Computed values

[r2SCAN] SrMg (Pm-3m): heat of formation = -0.05 eV/atom
[r2SCAN] Dy2RuGe2 (C2/m): heat of formation = -0.89 eV/atom
[r²SCAN+rVV10] cubic SrPd₄Bi₁₂ (Im3̄): heat of formation = -0.27 eV/atom
[r²SCAN+rVV10] M'-YTaO4 (P2/c): heat of formation = -3.62 eV/atom; vs experimental value: formation enthalpy = -2067 kJ/mol (M' monoclinic, powder, 298 K, oxide melt solution calorimetry with literature oxide enthalpies)
[r²SCAN+D4] monoclinic TaNbS₄ (Pm): heat of formation = -1.23 eV/atom
[HSE06] tetragonal In₂SiS (I4̄2d): heat of formation = -0.22 eV/atom
[revTPSS] MgZr2Cu (P4/mmm): heat of formation = 0.01 eV/atom
[r2SCAN] Hf3Ti2Ge3 (P63/mcm): heat of formation = -0.82 eV/atom